First-principles data

| formula | space group | system | theory | remark | result | measured |
|---|---|---|---|---|---|---|
| InTe | - | nanosheet | PBE | - | ionization energy 5.42 eV | - |
| Na6SbBi | P-6m2 | +2% uniaxial strain along [0001], other dimensions held | PBEsol | - | energy relative to the unstrained cell 1.173 meV/atom; uniaxial stress, positive in tension 0.811 GPa | - |
| NaSbTe<sub>2</sub> | P3m1, #156 | - | HSE06@PBE | - | calculated smallest direct gap 0.682 eV | NaSbTe2 (alloy, Fm-3m): band gap 0.47 eV |
| Bi2ScFeO6 | R3 | +1% biaxial strain in the (11-20) plane | PBEsol | - | lattice constant c 14.21 Å; density 7.801 g/cm³; mean distance to the nearest neighbour 2.056 Å; shortest distance from Sc to its first shell of neighbours 2.038 Å; longest distance from Sc to its first shell of neighbours 2.204 Å; strain normal to the (11-20) plane -0.840 % | - |
| cuprokalininite (CuCr<sub>2</sub>S<sub>4</sub>) | - | initial space group Fd-3m | PBE | - | volume 17.1 Å³/atom | volume 16.88 Å³/atom (diffraction) |
| ZrVSb<sub>2</sub>Cl<sub>2</sub> | - | nanosheet | revPBE | doubtful: it includes the strain energy of another functional's geometry | energy of formation -0.60 eV/atom | - |
| TiSi<sub>3</sub>O<sub>8</sub> | P-3m1, #164 | P3m1 configuration, 20% heteroatomic pairs | HSE06 | - | calculated band gap 4.81 eV | - |
| BaMgTe<sub>2</sub>O<sub>7</sub> | Ama2, #40 | +1.5% axial strain in the [100] direction | PBE | - | energy relative to the unstrained cell 1.721 meV/atom; uniaxial stress, positive in tension 2.612 GPa | - |
| Cd3Hg3Se2Te4 | P3m1 | - | HSE06 | - | calculated band gap 0.39 eV | - |
| antiperovskite Ca<sub>3</sub>SnO | Pm-3m, #221 | - | PBEsol | - | density 3.877 g/cm³; mean distance to the nearest neighbour 2.588 Å; lattice constant a 4.779 Å; mean distance from the Sn site to its 12 nearest neighbours 3.380 Å | a = 4.834 Å (antiperovskite) |
| YScInN<sub>3</sub> | P3m1, #156 | +1.2% shear deformation between [11-20] and [0001] | PET-OMat-S (machine-learned potential) | without LO-TO splitting | top optical phonon 575 cm-1 | - |
| VO<sub>2</sub> | I4/mmm, #139 | ferromagnetic configuration | TPSS | - | net moment 0.33 μB/atom | - |
| Mo<sub>2</sub>CoS<sub>4</sub> | C2/m, #12 | -1% isotropic strain within the (010) plane | PBE | - | calculated band gap 0.00 eV | - |
| SnO | Pmn21 | +1% biaxial strain in the (010) plane, other dimensions held | PBE+D3(BJ) | - | energy relative to the unstrained cell 0.517 meV/atom; mean in-plane stress, positive in tension 0.707 GPa | - |
| WMo3 | Cmmm | -4.5% uniaxial strain along [010] | r2SCAN | - | volume 15.5 Å³/atom | - |
| zinc-blende CdTe | F-43m | - | PET-OMAD-S (machine-learned potential) | - | shear modulus (Hill average) 13.58 GPa; Young's modulus (Hill average) 36.66 GPa; elastic constant C11 51.54 GPa; elastic constant C12 35.43 GPa; elastic constant C44 19.25 GPa | shear modulus 14.2 GPa, Young's modulus 36.5 GPa (polycrystal, 298 K, hot-pressed Irtran), C11 53.3 GPa (cubic, single crystal, 300 K, ultrasonic or resonance frequency), C12 36.8 GPa (cubic, single crystal), C44 19.9 GPa (cubic, single crystal) |
| Cu2ZnSnS4 | Pmn21 | - | PBEsol | - | energy of formation -0.49 eV/atom | Cu2ZnSnS4 (I-4): formation enthalpy -468 kJ/mol, or -0.606 eV per atom (at 298 K, by reaction calorimetry from simple sulphides) |
| AlIn<sub>2</sub>GaO<sub>6</sub> | R3, #146 | - | PBEsol | - | mean electron mass 0.22 m_e | - |
| SnHfS<sub>4</sub> | - | nanosheet, in the SnPtS<sub>4</sub> lattice | optB88-vdW | - | ionization energy 6.51 eV | - |
| bcc Ti | - | - | PBEsol | - | density 4.815 g/cm³; mean distance to the nearest neighbour 2.778 Å; lattice constant a 3.208 Å; mean distance from the Ti site to its 8 nearest neighbours 2.778 Å | density 4.4 g/cm³ (β, bcc, high-temperature phase), a = 3.307 Å (β, bcc, above 882 C) |
| CoNiSi<sub>4</sub> | C2/m, #12 | -0.8% isotropic strain within the (001) plane | r2SCAN | - | density of states within about 0.4 eV of the Fermi level 0.164 states/eV per atom | - |
| NaYZr2O6 | Amm2 | at 6 GPa | HSE06@PBE | - | calculated band gap 4.99 eV | - |
| 2H-CuInO2 | P63/mmc | - | PBE | - | calculated smallest direct gap 0.840 eV | - |
| Cu<sub>3</sub>In<sub>2</sub>AlO<sub>6</sub> | C2/m, #12 | +3% isotropic strain within the (010) plane | PBEsol | - | longest distance from In to its first shell of neighbours 2.232 Å; strain normal to the (010) plane -2.472 % | - |
| W<sub>3</sub>VS<sub>7</sub>Se | P3m1, #156 | +2.4% isotropic strain within the (0001) plane | PBE+D3(BJ) | - | volume 18.1 Å³/atom | - |
| HfTa<sub>2</sub>W<sub>2</sub>C<sub>5</sub> | Imm2, #44 | -1.2% axial strain in the [010] direction | PBEsol | - | volume 10.8 Å³/atom | - |
| MnFeNiO<sub>4</sub> | Imma, #74 | +0.8% axial strain in the [100] direction | PBEsol | - | lattice constant a 5.816 Å; lattice constant b 5.871 Å; lattice constant c 8.098 Å; density 5.608 g/cm³; mean distance to the nearest neighbour 1.911 Å; shortest distance from Fe to its first shell of neighbours 1.881 Å | - |
| InCoF<sub>4</sub> | P-43m, #215 | - | PBEsol | - | volume 16.9 Å³/atom | - |
| SnMoS<sub>2</sub>Se<sub>2</sub> | P-6m2, #187 | +2% isotropic strain within the (0001) plane | rev-vdW-DF2 | - | lattice constant a 3.530 Å; lattice constant c 12.23 Å; density 5.497 g/cm³; mean distance to the nearest neighbour 2.602 Å; shortest distance from Sn to its first shell of neighbours 2.611 Å; longest distance from Sn to its first shell of neighbours 2.611 Å | - |
| CdZn4Se5 | I-4m2 | +1.6% uniaxial strain along [110] | PBE | - | mean transverse strain -0.584 % | - |
| W<sub>2</sub>SSe<sub>3</sub> | P2<sub>1</sub>/m, #11 | - | r²SCAN+D3(BJ) | - | energy of formation -0.70 eV/atom | - |
| TaNbSe<sub>5</sub> | Amm2, #38 | - | r2SCAN | - | density of states within about 0.2 eV of the Fermi level 0.575 states/eV per atom | - |